Crystal; Symmetry; Case; Theory; Result; expt.
SiH3Cl; Cmc2_1; -; optB86b-vdW; cell volume per atom 15.9 Å3/atom; -
Ir5Ho2B2; R-3m; -; DFT (PBE); "rigidity modulus 97 GPa; Young's modulus 254 GPa"; -
Ti2BiKO6; I4mm; -; DFT (PBE); formation enthalpy -2.43 eV/atom; -
WKSbO6; F-43m; -; r2SCAN meta-GGA; cell volume per atom 12.9 Å3/atom; -
Si2O7S; C222_1; -; HSE06 hybrid DFT; cell volume per atom 14.8 Å3/atom; -
Be4OF6; F-43m; -; DFT (PBE); "mass density 2.43 g cm⁻³; energy relative to the most stable decomposition products 77 meV per atom; cohesive energy Ec 5.35 eV/atom"; -
YKSiS4; P2_1; -; HSEsol; formation enthalpy -1.61 eV/atom; -
VFe4CoO8; C2/m; -; r2SCAN meta-GGA; "largest atomic magnetic moment 3.64 μB; magnetization 0.32 T; magnitude of the spin polarization at the Fermi level 56 %; magnetic energy difference ΔE = E_other − EFM (lowest-energy other order) -222 meV per magnetic atom"; -
Cs2TiBr6; Fm-3m; gap: HSE06; the Bethe-Salpeter equation (on r2SCAN's bands); "S1 exciton binding energy (BSE) 1.357 eV; splitting between the lowest singlet and the lowest bright exciton 374 meV; total oscillator strength per unit volume of the lowest-energy bright exciton 0.53 per nm³; oscillator strength f of the lowest-energy bright exciton, maximized over light polarization 0.8 per nm³; E(S1) − E(T1) 151.2 meV"; -
Y2In; Pnma; -; DFT (PBE); formation enthalpy -0.40 eV/atom; -
Ti2Sc2O7; C2/m; -; HSE06 hybrid DFT; "computed direct gap Eg^dir 5.66 eV; mass density 3.45 g cm⁻³; energy relative to the most stable decomposition products 0 meV per atom"; -
AlCs3O3; C2/m; -; r2SCAN+rVV10; cell volume per atom 22.2 Å3/atom; -
SnIn2Sc; I4/mmm; no spin; r2SCAN meta-GGA; "rigidity modulus 37 GPa; Young's modulus 93 GPa"; -
Ca4SbPO; I4mm; -; diffusion Monte Carlo on cohesion (with LDA's fixed nodes); DMC cohesive energy 4.12 eV/atom; -
SrMnGe; P4/nmm; no spin; r2SCAN meta-GGA; cell volume per atom 24.0 Å3/atom; SrMnGe (P4/nmm): volume 24.26 Å³/atom (diffraction)
LaP5; P2_1/m; start: r²SCAN; G0W0 from r2SCAN; "minimum direct band gap Eg (G0W0 on r2SCAN) 1.34 eV; offset of the smallest direct gap above the band gap in G0W0 starting from r2SCAN 0.92 eV"; -